Computed values

[DFT-LDA] PbCl2, sheet: formation energy = -1.30 eV/atom
[r2SCAN+D4] Al2SeS (space group P-6m2), +0.8% biaxial strain in the (0001) plane: volume = 23.7 Å³/atom
[DFT (PBEsol)] Zn₃Ni₄Si₃ (space group Pm): density of states within about 0.2 eV of the Fermi level = 0.264 states/eV per atom
[rSCAN] akimotoite (magnesium metasilicate) (space group R3̄), at 2.5 GPa: calculated smallest direct gap = 7.342 eV [experimental value: MgSiO3 (enstatite, Pbca) at ambient pressure: band gap 8.8 eV (300 K, normal-incidence specular reflectance)]
[DFT (PBEsol)] ZnSn₂O₃, isolated sheet, +2% biaxial strain in its plane: ionization potential = 5.13 eV
[PET-OMAD-S (machine-learned potential)] Hf3Zr3Al6C10 (space group P3m1), +4.5% biaxial strain in the (11-20) plane, other dimensions held: energy relative to the unstrained cell = 62.90 meV/atom, mean in-plane stress, positive in tension = 17.05 GPa
[HSE06@PBE] LuY₂LaO₆ (space group Pm): calculated band gap = 5.85 eV
[DFT (PBEsol)] Al₅ScAg₆O₁₂ (space group P3̄1m): electron effective mass = 0.49 m_e
[MACE-MPA-0 (machine-learned potential)] Zn₂SSe (space group Ima2): energy relative to the R3m order = -0.594 meV/atom
[SevenNet-l3i5 (machine-learned potential)] magnesium metagermanate (MgGeO₃) (space group C2/m), -1.5% biaxial strain in the (001) plane: volume = 10.4 Å³/atom [experimental value: unstrained MgGeO3 (C2/c): volume 10.88 Å³/atom (293 K, diffraction)]
[PBE+D3(BJ)] sphalerite-type cadmium telluride, +1.2% biaxial strain in the (001) plane: energy relative to the unstrained cell = 1.160 meV/atom, mean in-plane stress, positive in tension = 0.439 GPa
[MACE-MPA-0+D3(BJ) (machine-learned potential)] ZnMgSe₂ (space group R3m): volume = 24.4 Å³/atom